First-principles data

When Pb2ZrTiO6 (P4/mmm) is calculated with r2SCAN+rVV10, the volume is 13.2 Å³ per atom.
When LiCuIn2Te4 (I-4) (+2% biaxial strain in the (001) plane) is calculated with GLLB-SC, the theoretical smallest direct gap is 1.352 eV.
When CeTi2Ga2Sb (P4mm) (under 2 GPa) is calculated with PBE, the volume is 21.0 Å³ per atom.
When CdTe (+0.8% uniaxial strain parallel to [001]) is calculated with PBE, the energy relative to the unstrained cell is 0.145 meV/atom and the uniaxial stress, positive in tension is 0.192 GPa.
In experiments on unstrained SiO2 (P3121), the volume is 12.56 Å³/atom (diffraction). We ran PBE on alpha-quartz SiO2 (P3121) ((0001) biaxial strain, ε = -0.75%) and found that its volume is 13.2 Å³ per atom.
We ran HSE06@PBE on In8N7As (R3) (remark: doubtful: the step to a band edge, which was taken from another method's bands, may not hold here) and found that its theoretical smallest direct gap is 0.262 eV.
We ran GLLB-SC on Mg3Zn3Al4N8 (C2) (-1.5% uniaxial strain parallel to [010]) and found that its theoretical band gap is 3.42 eV.
We ran optB88-vdW on SbNbTe4 (P-6m2) (under 4 GPa) and found that its density of states within about 0.2 eV of the Fermi level is 0.796 states/eV per atom.
We ran HSE06 on h-YFeO3 (P63/mmc) ((0001) biaxial strain, ε = +4.5%) (remark: not the ground state) and found that its net moment is 1.00 μB per atom.
We ran PBEsol on a nanosheet of Sn2BiPCl2 and found that its mean electron mass is 0.09 electron masses.
When InGaS2 (R3m) (+2% equibiaxial strain in (0001), other strain components zero) is calculated with HSE06@PBE, the theoretical band gap is 1.25 eV.
When NaLiS2 (P63/mmc) ((0001) biaxial strain, ε = -1.5%) is calculated with PBEsol, the volume is 18.7 Å³ per atom.
We ran r2SCAN on V2Rh4O9 (Pbam) and found that its net moment is 0.46 μB per atom.
When In3N2As (Imm2) is calculated with PBE+D4, the energy of formation is 0.06 eV per atom.
We ran MACE-MPA-0 (machine-learned potential) on Pb4C3Ge (P3m1) (remark: doubtful: it includes the strain energy of another functional's geometry) and found that its energy of formation is 1.21 eV per atom.
When La2ScTiO6 (P4/mmm) (under 8 GPa) is calculated with PBE, the lattice constant a is 3.961 Å, the lattice constant c is 7.916 Å, the density is 6.240 g/cm³ and the mean distance to the nearest neighbour is 2.127 Å.
When ScY2AlO6 (R3) is calculated with MACE-MPA-0 (machine-learned potential) (remark: without LO-TO splitting), the top optical phonon is 621 cm⁻¹.
When AuAg3In4 (P3m1) (+1.6% uniaxial strain parallel to [0001]) is calculated with PBEsol, the volume is 20.3 Å³ per atom.
We ran PBE on NbVN2 (Pmm2) ((001) biaxial strain, ε = +1.6%) and found that its volume is 10.1 Å³ per atom.
When YAl3N4 (Cmmm) ((001) biaxial strain, ε = +1.5%) is calculated with PBE, the volume is 10.4 Å³ per atom.
In experiments on NbN (P63/mmc) at ambient pressure, the volume is 10.55 Å³/atom (diffraction). When anti-NiAs-type NbN (under 20 GPa) is calculated with PET-OMAD-S (machine-learned potential), the volume is 9.8 Å³ per atom.
We ran MACE-MPA-0 (machine-learned potential) on tetragonal Sr2MgWO6 and found that its energy relative to the P4/mbm structure is -154.8 meV/atom.
When Sr2IrPdO6 (I4/m) is calculated with PBE (remark: doubtful), the density is 7.112 g/cm³, the lattice constant c is 9.119 Å and the mean distance from the Pd site to its 6 nearest neighbours is 2.219 Å.
When Sr2AuN (Cmcm) is calculated with r2SCAN, the energy of formation is -0.74 eV per atom.